Calculated properties

Q: What does DFT (r2SCAN) give for ilmenite ZnSnO<sub>3</sub>?
A: The pressure derivative of the highest mode frequency is 4.9 cm-1/GPa, the γ<sub>i</sub> of the highest-frequency mode is 1.28, the lowest Grüneisen parameter among modes from 50 cm-1 upward is 0.44 and the K is 166 GPa.

Task: estimate the r²SCAN+rVV10 result for Ta<sub>4</sub>BTe<sub>8</sub> (space group Pbam).
Answer: pressure derivative of the highest mode frequency -1.3 cm-1/GPa, γ<sub>i</sub> of the highest-frequency mode -0.05, lowest Grüneisen parameter among modes from 50 cm-1 upward -0.5 and K 24 GPa

Q: What does DFT (r2SCAN) give for Ca2Cu2Ga (space group Immm)?
A: The pressure derivative of the highest mode frequency is 5.0 cm-1/GPa, the γ<sub>i</sub> of the highest-frequency mode is 1.30, the lowest Grüneisen parameter among modes from 50 cm-1 upward is 0.9 and the K is 54 GPa.

Q: What does DFT (r2SCAN) give for ordered Ga<sub>0.5</sub>Al<sub>1.5</sub>O<sub>3</sub> (space group P-1)?
A: The pressure derivative of the highest mode frequency is 4.4 cm-1/GPa, the γ<sub>i</sub> of the highest-frequency mode is 1.07, the lowest Grüneisen parameter among modes from 50 cm-1 upward is -0.6 and the K is 198 GPa.

Q: What does DFT (r2SCAN) give for half-Heusler ScNiBi?
A: The pressure derivative of the highest mode frequency is 4.3 cm-1/GPa, the γ<sub>i</sub> of the highest-frequency mode is 1.94, the lowest Grüneisen parameter among modes from 50 cm-1 upward is 1.81 and the K is 99 GPa.

Q: What does r²SCAN+rVV10 give for MgHg2S3 (space group Imm2)?
A: The pressure derivative of the highest mode frequency is 12.0 cm-1/GPa, the γ<sub>i</sub> of the highest-frequency mode is 2.06, the lowest Grüneisen parameter among modes from 50 cm-1 upward is -2.5 and the K is 61 GPa.

Task: estimate the DFT (r2SCAN) result for Li<sub>2</sub>O (space group Pnma).
Answer: pressure derivative of the highest mode frequency 6.8 cm-1/GPa, γ<sub>i</sub> of the highest-frequency mode 0.80, lowest Grüneisen parameter among modes from 50 cm-1 upward 0.21 and K 80 GPa
In experiments on it, the bulk modulus is 188 GPa (anti-cottunite).

Task: estimate the DFT (r2SCAN) result for LiLa<sub>4</sub>AuO<sub>8</sub> (space group Cmmm).
Answer: pressure derivative of the highest mode frequency 3.9 cm-1/GPa, γ<sub>i</sub> of the highest-frequency mode 0.78, lowest Grüneisen parameter among modes from 50 cm-1 upward -0.17 and K 123 GPa

Task: estimate the DFT (r2SCAN) result for skutterudite IrP<sub>3</sub>.
Answer: pressure derivative of the highest mode frequency 3.6 cm-1/GPa, γ<sub>i</sub> of the highest-frequency mode 1.33, lowest Grüneisen parameter among modes from 50 cm-1 upward -0.08 and K 183 GPa

Task: estimate the DFT (r2SCAN) result for γ′-Fe<sub>4</sub>N.
Answer: pressure derivative of the highest mode frequency 5.8 cm-1/GPa, γ<sub>i</sub> of the highest-frequency mode 1.61, lowest Grüneisen parameter among modes from 50 cm-1 upward 1.27 and K 197 GPa
Experimentally, Fe4N (Pm-3m) has a bulk modulus of 144.4 GPa (cubic, powder, 300 K, synchrotron XRD in diamond anvil cell).

Task: estimate the DFT (r2SCAN) result for 2H-CuScO<sub>2</sub> (space group P6<sub>3</sub>/mmc).
Answer: pressure derivative of the highest mode frequency 5.9 cm-1/GPa, γ<sub>i</sub> of the highest-frequency mode 1.13, lowest Grüneisen parameter among modes from 50 cm-1 upward -3.7 and K 143 GPa

Q: What does DFT (r2SCAN) give for 6H-ZnS?
A: The pressure derivative of the highest mode frequency is 5.0 cm-1/GPa, the γ<sub>i</sub> of the highest-frequency mode is 1.16, the lowest Grüneisen parameter among modes from 50 cm-1 upward is -1.1 and the K is 78 GPa.
Measurements on ZnS (phase not stated) find a bulk modulus of 76.3 GPa.

Q: What does DFT (r2SCAN) give for BaPtGe<sub>3</sub> (space group I4mm)?
A: The pressure derivative of the highest mode frequency is 3.7 cm-1/GPa, the γ<sub>i</sub> of the highest-frequency mode is 1.48, the lowest Grüneisen parameter among modes from 50 cm-1 upward is 1.3 and the K is 84 GPa.

Q: What does DFT (r2SCAN) give for ThIrGa (space group P-62m)?
A: The pressure derivative of the highest mode frequency is 2.6 cm-1/GPa, the γ<sub>i</sub> of the highest-frequency mode is 1.83, the lowest Grüneisen parameter among modes from 50 cm-1 upward is 1.4 and the K is 138 GPa.

Task: estimate the DFT (r2SCAN) result for Ca2Sn3O8 (space group P63mc).
Answer: pressure derivative of the highest mode frequency 5.5 cm-1/GPa, γ<sub>i</sub> of the highest-frequency mode 0.91, lowest Grüneisen parameter among modes from 50 cm-1 upward -0.6 and K 108 GPa

Q: What does r²SCAN+rVV10 give for AgBiTe<sub>2</sub> (space group R-3m)?
A: The pressure derivative of the highest mode frequency is 2.6 cm-1/GPa, the γ<sub>i</sub> of the highest-frequency mode is 1.20, the lowest Grüneisen parameter among modes from 50 cm-1 upward is 1.2 and the K is 56 GPa.